DFT results

Q: What does PET-MAD-S 1.6 (machine-learned potential) give for ordered Hf₀.₈Ti₀.₂N (I4/mmm, #139)?
A: The softest optical mode frequency at q = 0 (negative if unstable) is 69.79 cm^-1.

Task: estimate the DFT (PBEsol) result for Zn₂CaAsSb (P3m1, #156).
Answer: softest optical mode frequency at q = 0 (negative if unstable) 71.38 cm^-1

Q: What does DFT (PBEsol) give for CoRhFe₂ (Fm-3m, #225)?
A: The softest optical mode frequency at q = 0 (negative if unstable) is 207.0 cm^-1.

Q: What does DFT (PBE) give for In3Al2PAs4 (R3m)?
A: The softest optical mode frequency at q = 0 (negative if unstable) is 33.46 cm^-1.

Task: estimate the SevenNet-l3i5 (machine-learned potential) result for Sn₂NiPt (Pnnm, #58).
Answer: softest optical mode frequency at q = 0 (negative if unstable) 36.36 cm^-1

Q: What does MACE-MPA-0 (machine-learned potential) give for Ti₃CN₂ (Immm, #71)?
A: The softest optical mode frequency at q = 0 (negative if unstable) is 196.8 cm^-1.

Task: estimate the MACE-MPA-0 (machine-learned potential) result for Mo₆C₅ (C2/m, #12).
Answer: softest optical mode frequency at q = 0 (negative if unstable) 104.9 cm^-1

Q: What does DFT (PBEsol) give for LiNbO3-type magnesium metasilicate?
A: The softest optical mode frequency at q = 0 (negative if unstable) is 271.7 cm^-1, the average high-frequency dielectric constant is 3.352, the mean long-wavelength refractive index is 1.831 and the birefringence (n_e − n_o) is 0.008.
Experiment gives MgSiO3 (Pbca) an electronic permittivity of 2.76 (along a, 60 K, polarised infrared reflectance). Experiment gives MgSiO3 (enstatite (orthorhombic)) a refractive index of 1.65 (at 589 nm, single value). Experiment gives MgSiO3 (enstatite, Pbca) a size of the birefringence of 0.009 (single crystal, at 589 nm, natural mineral, gamma minus alpha).

Task: estimate the SevenNet-l3i5 (machine-learned potential) result for IrCS4 (P21/c).
Answer: softest optical mode frequency at q = 0 (negative if unstable) 45.23 cm^-1

Task: estimate the MACE-MPA-0 (machine-learned potential) result for ordered Ta₀.₅Nb₀.₅N (P-3m1, #164).
Answer: softest optical mode frequency at q = 0 (negative if unstable) 128.4 cm^-1

Q: What does MACE-MPA-0 (machine-learned potential) give for Mn2NiAg (P4/mmm)?
A: The softest optical mode frequency at q = 0 (negative if unstable) is 106.0 cm^-1.

Q: What does DFT (PBEsol) give for Sc₄YN₅ (I4/m, #87)?
A: The softest optical mode frequency at q = 0 (negative if unstable) is 202.7 cm^-1.